Calculated properties

compound & symmetry & system & theory & remark & result & experiment \\
\hline
Au2ZnGeS4 & I-42m & - & LDA+U & - & volume 20 Å³/atom & - \\
wurtzite InAs & - & - & PET-OMat-S (machine-learned potential) & - & elastic constant C44 21.40 GPa; Poisson's ratio (Hill average) 0.277; Vickers hardness (empirical estimate) 3.756 GPa; longitudinal speed of sound in a polycrystal 3.898 km/s; transverse speed of sound in a polycrystal 2.165 km/s; elastic Debye temperature 231.9 K & InAs (F-43m): Poisson's ratio = 0.282 (isotropic average of measured elastic constants), Knoop hardness = 4.22 GPa, longitudinal speed of sound = 4.35 km/s, transverse speed of sound = 2.35 km/s, Debye temperature = 262 K \\
HfSnO4 & P2/c & -1.2% biaxial strain in the (010) plane & DFT-PBE & - & volume 14 Å³/atom & - \\
SnGe$_{3}$TeSe$_{3}$ & Pm & - & rVV10 & - & hole mass (harmonic mean over directions) 0.402 m_e; shear modulus (Hill average) 12.97 GPa; Young's modulus (Hill average) 33.52 GPa; Poisson's ratio (Hill average) 0.292 & - \\
Pb$_{2}$ZrTiO$_{6}$ & R3m & - & hybrid DFT (HSE06) & - & calculated band gap 3.8 eV & - \\
TiMoRe$_{2}$ & Fm$\bar{3}$m & biaxially strained by -1% in the (110) plane & DFT-PBE & - & density 14.22 g/cm³; mean distance to the nearest neighbour 2.678 Å; shortest distance from Mo to its first shell of neighbours 2.679 Å; longest distance from Mo to its first shell of neighbours 2.711 Å; strain normal to the (110) plane 0.815 % & - \\
In$_{2}$P$_{3}$ & C2/m & - & DFT-PBEsol & - & density of states within about 0.2 eV of the Fermi level 0.228 states/eV per atom & - \\
Cu$_{5}$Co$_{3}$ & Im$\bar{3}$m & - & DFT (LDA) & - & density of states within about 0.2 eV of the Fermi level 1.030 states/eV per atom; spin polarisation near the Fermi level -72.71 %; largest spin moment on one atom 1.162 μB & - \\
Pt$_{2}$Si$_{3}$ & P$\bar{3}$m1 & - & SevenNet-l3i5 (machine-learned potential) & without LO-TO splitting & top optical phonon 314 cm-1 & - \\
YScGaN$_{3}$ & P3m1 & - & DFT-PBEsol & - & mean electron mass 0.36 m_e & - \\
Ti2NbGe6 & C222 & -3% biaxial strain in the (010) plane & PET-OMat-S (machine-learned potential) & - & volume 16 Å³/atom & - \\
Nb$_{2}$AsP & Cm & uniaxial [100] strain of -3% & DFT-PBE & - & calculated band gap 0.0 eV & - \\